{"compound": "P2O5 (phosphoric anhydride)", "space_group": "C2/m", "method": "DFT-HSE06", "computed smallest valence-to-conduction band separation at the same k-point [eV]": 7.24}
{"compound": "Ba2GeO3", "space_group": "P21/c", "method": "DFT-r2SCAN", "computed smallest valence-to-conduction band separation at the same k-point [eV]": 2.96}
{"compound": "VOSe", "space_group": "P21/c", "method": "r2SCAN+rVV10", "computed smallest valence-to-conduction band separation at the same k-point [eV]": 0.21}
{"compound": "Mn2TeSe", "space_group": "P-6m2", "method": "DFT-HSE06", "computed smallest valence-to-conduction band separation at the same k-point [eV]": 2.13, "measured": "Mn2TeSe (alloy, P63mc): band gap 2.7 eV (film, UV-visible optical transmission)"}
{"compound": "Mn2CsSbBr2", "space_group": "P222", "method": "DFT-r2SCAN", "computed smallest valence-to-conduction band separation at the same k-point [eV]": 0.17}
{"compound": "CuAs2O4 (copper(II) metaarsenite)", "space_group": "P42/mbc", "method": "r2SCAN+U+rVV10", "computed smallest valence-to-conduction band separation at the same k-point [eV]": 2.37}
{"compound": "Cs4AuInSn3", "space_group": "Cc", "method": "DFT-HSE06", "computed smallest valence-to-conduction band separation at the same k-point [eV]": 0.87, "computed band gap with SOC [eV]": 0.81}
{"compound": "LiSbN2", "space_group": "R-3m", "method": "DFT-HSE06", "computed smallest valence-to-conduction band separation at the same k-point [eV]": 3.72}